First-principles data

1. Pb3Si in P-4m2: DFT-PBEsol density of states within about 0.2 eV of the Fermi energy 0.274 states/eV per atom, mean Fermi speed 6.102 10⁵ m/s
2. WSe3 in #221: SevenNet-l3i5 (machine-learned potential) cell volume per atom 30.6 Å³/atom
3. CTiO4 in F-43m: DFT-PBE Poisson's ratio (Hill) 0.380, longitudinal wave speed c_L in a polycrystal 9.292 km/s, shear sound speed (polycrystalline) 4.090 km/s, θ_D from the mean sound velocity 538.0 K
4. NiSi3P4 in #121: DFT (LDA) lattice parameter a 5.141 Å, c lattice constant 10.31 Å, crystallographic density D_x 3.252 g/cm³, ⟨d_NN⟩ 2.179 Å, d_min(Ni–first shell) 2.129 Å, longest Ni–X distance (X = first-shell neighbor) 2.129 Å; vs measured: a = 5.16, c = 10.35 Å (diffraction)
5. h-BN, ε_[1-100] = -1.6%, uniaxial: DFT (r2SCAN) (remark: doubtful) directional harmonic mean hole mass ⟨1/m_h*⟩⁻¹ 1.232 m₀
6. ZnSnO2 in P4mm: PBE+D3(BJ) cell volume per atom 16.8 Å³/atom
7. wurtzite CdSe, ε_[0001] = -3%, uniaxial: optB88-vdW (remark: without LO-TO splitting) highest optical phonon frequency at Γ 186 cm^-1
8. WSnS3Te in #11: r²SCAN+rVV10 crystallographic density D_x 6.258 g/cm³, ⟨d_NN⟩ 2.501 Å, lattice parameter a 6.613 Å, unit-cell parameter b 3.295 Å, c lattice constant 12.82 Å, lattice angle β of the conventional cell 91.94 °